Simulation summary

According to r2SCAN, Ba4InSn3 (space group Pmm2) has an EFG V_zz (In) of 4.18 ×10²¹ V/m², a (V_xx − V_yy)/V_zz at the In site of 0.36, an In quadrupolar coupling magnitude of 78.0 MHz and a highest In NQR frequency of 12.9 MHz.
According to r2SCAN+U, Rb2Ni3InF12 (space group #166) has an EFG V_zz (Rb) of -0.25 ×10²¹ V/m², a (V_xx − V_yy)/V_zz at the Rb site of 0.00, a Rb quadrupolar coupling magnitude of 0.806 MHz, a highest Rb NQR frequency of 0.403 MHz, an EFG V_zz (Ni) of -2.03 ×10²¹ V/m² and a (V_xx − V_yy)/V_zz at the Ni site of 0.21.
According to r2SCAN, Ag2InAl2 (space group #127) has an EFG V_zz (Al) of 1.42 ×10²¹ V/m², a (V_xx − V_yy)/V_zz at the Al site of 0.15, an Al quadrupolar coupling magnitude of 5.03 MHz and a highest Al NQR frequency of 1.50 MHz.
According to r2SCAN+U, RbPu3O9 (space group #2) has an EFG V_zz (Rb) of 2.70 ×10²¹ V/m², a (V_xx − V_yy)/V_zz at the Rb site of 0.26, a Rb quadrupolar coupling magnitude of 8.70 MHz and a highest Rb NQR frequency of 4.40 MHz.
At the r2SCAN level, TiCuSn (space group I4/mmm) shows an EFG V_zz (Ti) of -0.10 ×10²¹ V/m², a (V_xx − V_yy)/V_zz at the Ti site of 0.00, a Ti quadrupolar coupling magnitude of 0.612 MHz, a highest Ti NQR frequency of 0.131 MHz, an EFG V_zz (Cu) of 1.86 ×10²¹ V/m² and a (V_xx − V_yy)/V_zz at the Cu site of 0.32.
According to r2SCAN, Y3RhIn3Sn2 (space group #189) has an EFG V_zz (Y) of 2.11 ×10²¹ V/m², a (V_xx − V_yy)/V_zz at the Y site of 0.51, an EFG V_zz (Rh) of 3.57 ×10²¹ V/m², a (V_xx − V_yy)/V_zz at the Rh site of 0.00, an EFG V_zz (In) of -15.1 ×10²¹ V/m² and a (V_xx − V_yy)/V_zz at the In site of 0.07.
According to r2SCAN+rVV10, PdRhTe6 (space group R-3) has an EFG V_zz (Te) of -18.0 ×10²¹ V/m² and a (V_xx − V_yy)/V_zz at the Te site of 0.59.
At the r2SCAN level, CrGa2Al8 (space group C2/m) shows an EFG V_zz (Cr) of -1.03 ×10²¹ V/m², a (V_xx − V_yy)/V_zz at the Cr site of 0.08, a Cr quadrupolar coupling magnitude of 3.72 MHz, a highest Cr NQR frequency of 1.86 MHz, an EFG V_zz (Ga) of -1.48 ×10²¹ V/m² and a (V_xx − V_yy)/V_zz at the Ga site of 0.17.
According to r2SCAN, Ti4RhN2 (space group Cmcm) has an EFG V_zz (Rh) of -9.17 ×10²¹ V/m², a (V_xx − V_yy)/V_zz at the Rh site of 0.80, an EFG V_zz (N) of 0.09 ×10²¹ V/m², a (V_xx − V_yy)/V_zz at the N site of 0.42, a N quadrupolar coupling magnitude of 0.044 MHz and a highest N NQR frequency of 0.038 MHz.
At the r2SCAN level, La2RhZn5 (space group Cmcm) shows an EFG V_zz (Rh) of 10.4 ×10²¹ V/m² and a (V_xx − V_yy)/V_zz at the Rh site of 0.14.
At the r2SCAN+rVV10 level, Cs3Ca2USe6 (space group C2/m) shows an EFG V_zz (Ca) of 0.77 ×10²¹ V/m², a (V_xx − V_yy)/V_zz at the Ca site of 0.28, a Ca quadrupolar coupling magnitude of 0.757 MHz and a highest Ca NQR frequency of 0.161 MHz.
According to r2SCAN, ZnSn(BO3)2 (space group #148) has an EFG V_zz (B) of 2.78 ×10²¹ V/m², a (V_xx − V_yy)/V_zz at the B site of 0.00, a B quadrupolar coupling magnitude of 2.73 MHz, a highest B NQR frequency of 1.36 MHz, an EFG V_zz (O) of -8.81 ×10²¹ V/m² and a (V_xx − V_yy)/V_zz at the O site of 0.52.
According to r2SCAN, Mn2Pd5Pt2 (space group P-1) has an EFG V_zz (Mn) of -0.46 ×10²¹ V/m², a (V_xx − V_yy)/V_zz at the Mn site of 1, a Mn quadrupolar coupling magnitude of 3.69 MHz and a highest Mn NQR frequency of 0.976 MHz.
According to r2SCAN, BaMg2AgGe (space group #107) has an EFG V_zz (Ba) of 8.03 ×10²¹ V/m², a (V_xx − V_yy)/V_zz at the Ba site of 0.00, a Ba quadrupolar coupling magnitude of 45.8 MHz, a highest Ba NQR frequency of 22.9 MHz, an EFG V_zz (Mg) of 0.81 ×10²¹ V/m² and a (V_xx − V_yy)/V_zz at the Mg site of 0.76.
At the r2SCAN+rVV10 level, Na3Ce3InS8 (space group #166) shows an EFG V_zz (Na) of -0.18 ×10²¹ V/m², a (V_xx − V_yy)/V_zz at the Na site of 0.98, a Na quadrupolar coupling magnitude of 0.464 MHz, a highest Na NQR frequency of 0.267 MHz, an EFG V_zz (In) of 0.13 ×10²¹ V/m² and a (V_xx − V_yy)/V_zz at the In site of 0.27.
At the r2SCAN level, LaY2Ag2 (space group Cmcm) shows an EFG V_zz (La) of 6.90 ×10²¹ V/m², a (V_xx − V_yy)/V_zz at the La site of 0.48, a La quadrupolar coupling magnitude of 34.4 MHz and a highest La NQR frequency of 7.19 MHz.
According to r2SCAN, IrZnBi (space group I4/mmm) has an EFG V_zz (Zn) of 11.3 ×10²¹ V/m², a (V_xx − V_yy)/V_zz at the Zn site of 0.88, a Zn quadrupolar coupling magnitude of 33.2 MHz, a highest Zn NQR frequency of 8.97 MHz, an EFG V_zz (Bi) of -11.3 ×10²¹ V/m² and a (V_xx − V_yy)/V_zz at the Bi site of 0.00.
At the r2SCAN level, Fe2RuGa (space group #123) shows an EFG V_zz (Fe) of -5.21 ×10²¹ V/m², a (V_xx − V_yy)/V_zz at the Fe site of 0.27, an EFG V_zz (Ru) of -8.64 ×10²¹ V/m², a (V_xx − V_yy)/V_zz at the Ru site of 0.00, a Ru quadrupolar coupling magnitude of 96.1 MHz and a highest Ru NQR frequency of 28.8 MHz.
According to r2SCAN, La4PdPt2 (space group #12) has an EFG V_zz (Pd) of -13.7 ×10²¹ V/m², a (V_xx − V_yy)/V_zz at the Pd site of 0.57, a Pd quadrupolar coupling magnitude of 219 MHz and a highest Pd NQR frequency of 62.2 MHz.
At the r2SCAN level, SrMg3Ag2 (space group #191) shows an EFG V_zz (Ag) of 5.49 ×10²¹ V/m² and a (V_xx − V_yy)/V_zz at the Ag site of 0.15.
At the r2SCAN level, RbGaSnF6 (space group #143) shows an EFG V_zz (Rb) of -1.11 ×10²¹ V/m², a (V_xx − V_yy)/V_zz at the Rb site of 0.00, a Rb quadrupolar coupling magnitude of 3.59 MHz, a highest Rb NQR frequency of 1.80 MHz, an EFG V_zz (Ga) of 3.07 ×10²¹ V/m² and a (V_xx − V_yy)/V_zz at the Ga site of 0.00.
At the r2SCAN+rVV10 level, BaCa2MnSe4 (space group #63) shows an EFG V_zz (Ba) of 2.29 ×10²¹ V/m², a (V_xx − V_yy)/V_zz at the Ba site of 0.80, a Ba quadrupolar coupling magnitude of 13.1 MHz, a highest Ba NQR frequency of 7.21 MHz, an EFG V_zz (Ca) of 0.95 ×10²¹ V/m² and a (V_xx − V_yy)/V_zz at the Ca site of 0.32.
According to r2SCAN, YHf3Ru4 (space group #166) has an EFG V_zz (Y) of 0.25 ×10²¹ V/m² and a (V_xx − V_yy)/V_zz at the Y site of 0.00.
According to r2SCAN+rVV10, C3H3F3NNaO3S (space group #62) has an EFG V_zz (Na) of 0.95 ×10²¹ V/m², a (V_xx − V_yy)/V_zz at the Na site of 0.55, a Na quadrupolar coupling magnitude of 2.39 MHz, a highest Na NQR frequency of 1.25 MHz, an EFG V_zz (N) of -6.96 ×10²¹ V/m² and a (V_xx − V_yy)/V_zz at the N site of 0.06.
According to r2SCAN, CePdIn4 (space group #63) has an EFG V_zz (Pd) of 1.45 ×10²¹ V/m², a (V_xx − V_yy)/V_zz at the Pd site of 0.24, a Pd quadrupolar coupling magnitude of 23.2 MHz and a highest Pd NQR frequency of 6.88 MHz.
At the r2SCAN level, Co2Rh2Pt (space group C2/m) shows an EFG V_zz (Co) of -1.95 ×10²¹ V/m², a (V_xx − V_yy)/V_zz at the Co site of 0.73, a Co quadrupolar coupling magnitude of 19.8 MHz, a highest Co NQR frequency of 4.01 MHz, an EFG V_zz (Rh) of -1.38 ×10²¹ V/m² and a (V_xx − V_yy)/V_zz at the Rh site of 0.22.
According to r2SCAN, Rh2O3(II)-type gallium oxide has an EFG V_zz (Ga) of 3.59 ×10²¹ V/m², a (V_xx − V_yy)/V_zz at the Ga site of 0.83, a Ga quadrupolar coupling magnitude of 14.8 MHz and a highest Ga NQR frequency of 8.23 MHz. When Ga2O3 (C2/m) is measured, the quadrupole coupling is 17.4 MHz (for Ga, for ⁶⁹Ga at the four-coordinate site, the larger coupling, by solid-state NMR, on a powder).
According to r2SCAN, KNaCdO2 (space group #12) has an EFG V_zz (K) of -2.37 ×10²¹ V/m², a (V_xx − V_yy)/V_zz at the K site of 0.70, a K quadrupolar coupling magnitude of 3.45 MHz, a highest K NQR frequency of 1.86 MHz, an EFG V_zz (Na) of 1.17 ×10²¹ V/m² and a (V_xx − V_yy)/V_zz at the Na site of 0.52.
According to r2SCAN, Remeika phase La3Co4Sn13 has an EFG V_zz (La) of 7.96 ×10²¹ V/m², a (V_xx − V_yy)/V_zz at the La site of 0.00, a La quadrupolar coupling magnitude of 39.6 MHz, a highest La NQR frequency of 8.49 MHz, an EFG V_zz (Co) of 2.42 ×10²¹ V/m² and a (V_xx − V_yy)/V_zz at the Co site of 0.00.
According to r2SCAN, Pd7As2Se2 (space group #12) has an EFG V_zz (As) of 2.34 ×10²¹ V/m², a (V_xx − V_yy)/V_zz at the As site of 0.82, an As quadrupolar coupling magnitude of 17.6 MHz, a highest As NQR frequency of 9.75 MHz, an EFG V_zz (Se) of -18.0 ×10²¹ V/m² and a (V_xx − V_yy)/V_zz at the Se site of 0.46.
According to r2SCAN+rVV10, C14H13BN6ORuS (space group #2) has an EFG V_zz (S) of 13.9 ×10²¹ V/m², a (V_xx − V_yy)/V_zz at the S site of 0.88, a S quadrupolar coupling magnitude of 23.2 MHz and a highest S NQR frequency of 13.0 MHz.
At the r2SCAN+rVV10 level, Tl2YInCl6 (space group #146) shows an EFG V_zz (Y) of 1.11 ×10²¹ V/m², a (V_xx − V_yy)/V_zz at the Y site of 0.00, an EFG V_zz (In) of 3.51 ×10²¹ V/m², a (V_xx − V_yy)/V_zz at the In site of 0.00, an In quadrupolar coupling magnitude of 65.5 MHz and a highest In NQR frequency of 10.9 MHz.